With HSE06, we obtain for hexagonal PdCaP [P63/mmc] a computed Eg of 0.00 eV.
Calculations on trigonal Sc2CI2 [P-3m1] (-1% biaxial strain parallel to (0001)) with r²SCAN+D3(BJ) yield a computed Eg of 0.19 eV.
With PBE0, we obtain for monoclinic C2H6Se6 [P21/c] (-1.5% [010] uniaxial strain) a computed Eg of 2.04 eV.
Calculations on rhombohedral SnNi5 [R32] (without spin polarization) with HISS yield a computed Eg of 0.00 eV.
With DD-RSH-CAM, we obtain for trigonal WGaLaO6 [P312] a computed Eg of 5.28 eV.
With PBE0@PBE, we obtain for elpasolite YNaCs2Br6 [Fm-3m] a computed Eg of 6.46 eV.
Calculations on a 2D sheet of Sn2SSe3 with PBEsol yield a computed Eg of 0.77 eV.
Calculations on trigonal BiK3As6Se12 [P-3] (+2% [1-100] uniaxial strain) with HSE06 yield a computed Eg of 2.09 eV.
Calculations on MnAl [Pm-3m] (+2.4% biaxial strain in the (001) plane) with PBEsol yield a computed Eg of 0.00 eV.
Calculations on Mg3Cd2ZnTe6 [P3m1] with PBEsol yield a computed Eg of 1.02 eV.
With MN12-SX, we obtain for C2HgN2 [I-42d] (at 2 GPa) a computed Eg of 6.18 eV.
Calculations on monoclinic Ta2TiYO8 [P2] with HSE06 yield a computed Eg of 2.40 eV.
With PBEsol+D3(BJ), we obtain for orthorhombic SnAg2MgTe4 [Aem2] a computed Eg of 0.00 eV.
Calculations on monoclinic Ni2Pt3Fe2 [Cm] (-2% biaxial strain parallel to (010)) with PBEsol yield a computed Eg of 0.00 eV.
Calculations on Be2AlGaSi2As6 [P1] with r²SCAN+D3(BJ) yield a computed Eg of 1.31 eV.
Calculations on monoclinic CuNaRbP [P21/m] with PBE0 yield a computed Eg of 2.28 eV.
With HSE06, we obtain for 2H-BaNiO3 [P63/mmc] (+1% biaxial strain in the (11-20) plane) a computed Eg of 3.21 eV.
Calculations on orthorhombic PdSe2 (palladium diselenide) [Pnnm] with r²SCAN+SOC yield a computed Eg of 0.00 eV. In experiments on PdSe2 (layered pentagonal, Pbca), the band gap is 0.5 eV (optical transmission and reflection).
With r²SCAN+SOC, we obtain for fluorite-type PtSn2 [Fm-3m] (-0.75% biaxial strain in the (111) plane) a computed Eg of 0.00 eV.
Calculations on RbMgAuTe2 [I-4m2] with AM05 yield a computed Eg of 0.82 eV.
Calculations on tetragonal TcBa2O4 [I4/mmm] (at the lattice parameters of Sr2TcO4) with r2SCAN yield a computed Eg of 0.00 eV.
Calculations on ε-bismuth oxide [Pccn] with HSE06 yield a computed Eg of 3.28 eV. When Bi2O3 (P21/c) is measured, the band gap is 2.8 eV (approximate).
Calculations on tetragonal Pt2NbLi [P4/mmm] with HSE06 yield a computed Eg of 0.00 eV.
With PBEsol+DMFT, we obtain for tetragonal Co8Cr [I4/mmm] (+0.8% [100] uniaxial strain) a computed Eg of 0.00 eV.